Simulation summary

- S₃Se₂Te₂Zn₇ [Imm2]: HSE computed band gap Eg 1.6 eV
- Ti₃W₄(0001) [R3̄m], 12.7 Å film: r2SCAN+SOC computed band gap Eg 0.0 eV
- SnTiZr, (001)-cut slab, about 8 Å thick (on the ordered crystal's own axes), with Si for the outermost Sn: PBEsol+SOC computed band gap Eg 0.0 eV
- CdCo₂F₆(101̄1) [P3̄1m], 13.2 Å film: HISS computed band gap Eg 5.1 eV
- Ag₄Cu(110) [Pmmm], 9.1 Å film: r²SCAN computed band gap Eg 0.0 eV
- GdFeO3-type BiO₃Rh(001), 8.0 Å film: HSE computed band gap Eg 1.4 eV [experiment: bulk BiO3Rh (Pnma): band gap = 1.3 eV (powder, diffuse reflectance)]
- HfZr2N [Immm], (010) surface, 4.4 Å film: HSE computed band gap Eg 0.0 eV
- Cs2BaSrTe2F2 [P4mm]: SCAN0 computed band gap Eg 2.6 eV
- CoPt₅(010) [Cmmm], 5.8 Å film: N12 computed band gap Eg 0.0 eV
- TiO2-II [Pbcn], (110) surface, 10.5 Å film: vdW-DF-C09 computed band gap Eg 2.7 eV [experiment: TiO2 (Pbcn): optical gap = 3.18 eV (nanostructure, roughly, taken as an indirect gap, at an unstated temperature, by EELS and diffuse reflectance, on a nanocrystalline powder)]
- MgPb₃S₅Sn(112̄0) [R3m], 6.1 Å film: HSE computed band gap Eg 1.0 eV
- Cd₃Mg₂Se₂Te₃ [Imm2]: HSE computed band gap Eg 1.9 eV
- MgPb₄S₂Se₃ [P1]: HSE computed band gap Eg 1.4 eV
- GaAlSSe2 [Cc]: HSE12s+SOC computed band gap Eg 3.3 eV
- Au₃Sb₂Sn [Fmmm]: GGA-PBEsol computed band gap Eg 0.0 eV
- AuGaS₂(010) [Cc], 16.8 Å film: HSE computed band gap Eg 2.6 eV